Computed values

Task: estimate the r2SCAN+U result for Bi₃Cu₂Sb₃O₁₄ (space group C2/m).
Answer: volume 12.7 Å³/atom

Task: estimate the r²SCAN result for Au₂Sn (space group I4/mmm).
Answer: volume 20.1 Å³/atom

Q: What does r²SCAN give for Mg₂Au₃ (space group Fdd2)?
A: The volume is 17.5 Å³/atom.

Task: estimate the r2SCAN+rVV10 result for C₉H₁₀BrIO (space group P1̄).
Answer: volume 11.5 Å³/atom
In experiments on it, the volume is 12.00 Å³/atom (203 K, diffraction).

Task: estimate the r2SCAN+U result for Na3Y2CrO6 (space group C2/m).
Answer: volume 12.6 Å³/atom

Task: estimate the r²SCAN result for Nb₄NiP (space group P4/mcc).
Answer: volume 15.6 Å³/atom

Q: What does r²SCAN give for HfFeAl3 (space group Pnma)?
A: The volume is 16.1 Å³/atom.

Task: estimate the r²SCAN result for RuIrGe₂ (space group Pmc2₁).
Answer: volume 14.9 Å³/atom

Task: estimate the r²SCAN result for Ni₂TiGa (space group P6₃/mmc).
Answer: volume 13.0 Å³/atom
As measured, Ni2TiGa (Fm-3m) has a volume of 12.71 Å³/atom (diffraction).

Q: What does r²SCAN give for Ba₂IrH₅ (space group I4mm)?
A: The volume is 16.4 Å³/atom.

Q: What does r2SCAN+U give for α-CoV2O6 (space group C2/m)?
A: The volume is 11.2 Å³/atom.
Measurements on CoV2O6 (C2) find a volume of 11.12 Å³/atom (diffraction).

Task: estimate the r²SCAN result for CoNiPt (space group I4mm).
Answer: volume 12.4 Å³/atom

Task: estimate the r²SCAN result for Nb₂CrRh (space group P4/mmm).
Answer: volume 15.3 Å³/atom

Q: What does r²SCAN give for La₆Rh₄Ag (space group Cmcm)?
A: The volume is 27.9 Å³/atom.

Q: What does r²SCAN give for HfRhPdAu (space group Pmmm)?
A: The volume is 16.1 Å³/atom.

Q: What does r2SCAN+rVV10 give for CsKMg2Bi2 (space group P4mm)?
A: The volume is 35.9 Å³/atom.

Task: estimate the r2SCAN+rVV10 result for BaPtCl₆ (space group C2/c).
Answer: volume 26.8 Å³/atom

Task: estimate the r²SCAN result for Ti3NiPd3 (space group C2/m).
Answer: volume 15.0 Å³/atom

Q: What does r²SCAN give for Nb3S (space group I-42m)?
A: The volume is 16.3 Å³/atom.

Q: What does r²SCAN give for ScCu5Al7 (space group Imm2)?
A: The volume is 14.2 Å³/atom.

Q: What does r2SCAN+rVV10 give for CdS (space group I4/m)?
A: The volume is 29.8 Å³/atom.
Experiment gives CdS (F-43m) a volume of 24.81 Å³/atom (diffraction).

Task: estimate the r²SCAN result for Ca₈Ir₂Ag (space group Cm).
Answer: volume 29.8 Å³/atom

Task: estimate the r²SCAN result for Cu₂SiP₂ (space group I4̄2d).
Answer: volume 15.7 Å³/atom

Task: estimate the r2SCAN+rVV10 result for Sr₂SnBi₄ (space group P4̄m2).
Answer: volume 34.3 Å³/atom